Computed values

When SiO2 (P42/mnm) is measured, the highest zone-centre phonon is 966.2 cm⁻¹ (Raman).
Q: What does r2SCAN give for silicon(IV) oxide (SiO<sub>2</sub>) in I-42d (remark: without LO-TO splitting)?
A: The highest optical phonon frequency at Γ is 1131 1/cm.

Task: estimate the r2SCAN result for LiMgTi<sub>2</sub>TaC<sub>2</sub>O<sub>3</sub> in P2<sub>1</sub>/m.
Answer: ΔH<sub>f</sub> -2.1 eV/atom

Q: What does r2SCAN give for the (120) facet of ZnAl<sub>2</sub>SiN<sub>4</sub> in Pmn2<sub>1</sub>?
A: The surface formation energy is 2.3 J/m².

Q: What does r2SCAN+U give for Ta<sub>2</sub>V<sub>4</sub>O<sub>9</sub> in P321?
A: The bulk elastic modulus is 172 GPa.

Q: What does r2SCAN+DMFT at 600 K with a fixed double counting give for V<sub>7</sub>WO<sub>16</sub> in Fmmm (double counting: fixed, bands: r2scan, kelvin: 600)?
A: The relative change in ρ at one-tenth of the assumed scattering rate is 28 %, the DMFT-calculated S²/ρ in the PM phase at 600 K is 2.6 μW/(cm K²) and the electronic thermal conductivity κ<sub>e</sub> in the paramagnetic state at 600 K from DMFT is 5.5 W/mK.

Q: What does r2SCAN give for Hf<sub>3</sub>Au<sub>4</sub>Sn<sub>4</sub> in I-42m?
A: The cell volume per atom is 24 Å³/atom.

Q: What does r2SCAN+rVV10 give for PbSb<sub>2</sub>Te in R3m?
A: The ΔH<sub>f</sub> is -0.2 eV/atom.

Task: estimate the r2SCANh result for orthorhombic bismuth orthoniobate.
Answer: electronic contribution to the dielectric constant 5.23, lowest Γ-point optical vibrational wavenumber 22 1/cm and top of the phonon spectrum at Γ with the LO–TO correction applied 902 1/cm

Task: estimate the HSE06 result for Zn<sub>3</sub>SeS<sub>2</sub> in Cc.
Answer: calculated energy gap 3.0 eV

Task: estimate the phonons at Γ and the response to a field (r2SCAN+rVV10) result for CdGe6Te7 in R3 (temperature: 600, carriers: holes, doping: 19).
Answer: static dielectric constant used in AMSET 88.2 and effective polar optical phonon energy ħω_po 17 meV

Q: What does PBEsol give for Ti5ZnB3N2 in #63?
A: The magnetic moment per atom is 0.0 Bohr magnetons per atom.

Task: estimate the r2SCAN result for the (113) facet of BaSeF in C2/m (remark: perhaps lowered by a distortion).
Answer: surface formation energy 0.3 J/m²

Task: estimate the r2SCAN result for ZrBeC in P6<sub>3</sub>/mmc.
Answer: lowest principal value of ρ<sub>e</sub>-ph at room temperature from the r2SCAN functional 6.80 uOhm cm, resistivity ratio of the least conductive to the most conductive direction at the r2SCAN level 1.27, phonon contribution to the resistivity at 77 K (Ziman formula, r2SCAN meta-GGA) 0.45 uOhm cm, temperature coefficient of the phonon-limited resistivity at room temperature in r2SCAN 0.473 % per K, τ<sub>Drude</sub> (300 K, r2SCAN) 34.7 fs and plasma energy ħω_p (r2SCAN) 4.39 eV

Q: What does r2SCAN give for AuTaO<sub>3</sub> in C2/m?
A: The magnetic moment per atom is 0.0 Bohr magnetons per atom.

Q: What does Boltzmann equation in r2SCAN give for Be2GeSiN4 in I-4 (temperature: 300)?
A: The κ<sub>l</sub>,avg at room temperature (r²SCAN) is 96.5 W/mK, the r2SCAN BTE phonon thermal conductivity κ<sub>ph</sub> in the direction of poorest heat conduction at room temperature is 89.50 W/mK, the max/min LTC anisotropy at room temperature (DFT-r2SCAN + BTE) is 1.23, the average phonon linewidth-to-frequency ratio at room temperature from the Boltzmann transport equation with r2SCAN is 0.19 % and the coherence fraction κ<sub>C</sub>/(κ<sub>P</sub> + κ<sub>C</sub>) at room temperature from r2SCAN BTE calculations is 0.09 %.

Task: estimate the derived from displacements and Berry phases for the dielectric response (r2SCAN+U+rVV10) result for CuBeF4 in P21/c.
Answer: wavenumber of the lowest infrared-active vibration 105 1/cm

Task: estimate the PBEsol result for YNi4B in P6/mmm.
Answer: modulus of rigidity 86 GPa and Young's modulus 223 GPa

Task: estimate the r2SCAN result for beryllium molybdate (BeMoO<sub>4</sub>) in I-4.
Answer: electronic dielectric permittivity ε<sub>el</sub> (r2SCAN meta-GGA) 2.52

Q: What does r2SCAN+U give for the (10-10) facet of LiCr(TeO<sub>3</sub>)<sub>2</sub> in P3?
A: The surface formation energy is 0.8 J/m².

Task: estimate the r2SCAN result for TlPb<sub>6</sub>MnFeSi<sub>6</sub>O<sub>21</sub> in R-3.
Answer: ΔH<sub>f</sub> -2.2 eV/atom

Q: What does r2SCAN+U give for Fe9O10 in P-1?
A: The modulus of rigidity is 65 GPa and the Young's modulus is 172 GPa.

Q: What does r2SCAN+rVV10 give for ordered Mg<sub>0.5</sub>Zn<sub>0.5</sub>Sb<sub>2</sub> in P2<sub>1</sub>/c?
A: The D<sub>calc</sub> is 4.87 g/cm³, the E<sub>hull</sub> (compound itself excluded from the hull) is 55 meV/atom and the crystal binding energy relative to isolated atoms is 2.56 eV/atom.

Task: estimate the r2SCAN result for LiHfS<sub>2</sub> in Fd-3m.
Answer: ΔH<sub>f</sub> -1.7 eV/atom

Q: What does AMSET without the carriers' screening of phonons (r2SCAN's bands fitted to HSE06's, with spin-orbit coupling) give for Ag2HfO3 in R3c (temperature: 900, bands: hse06, carriers: electrons, doping: 19)?
A: The AMSET-calculated electron mobility μ<sub>e</sub> at 900 K is 7 cm²/(V s), the electron mobility μ<sub>e</sub> at 900 K along the second-highest-mobility axis (AMSET) is 3 cm²/(V s), the polar optical phonon (POP) fraction of intrinsic electron scattering at 900 K is 90 %, the polar optical phonon scattering rate of electrons in the pure crystal at 900 K is 362.8 per ps, the electron drift mobility μ computed using AMSET at a carrier density of 10¹⁹ cm⁻³ and 900 K is 6 cm²/(V s) and the n-type electrical conductivity from AMSET at a carrier density of 10¹⁹ cm⁻³ and T = 900 K is 10 S/cm.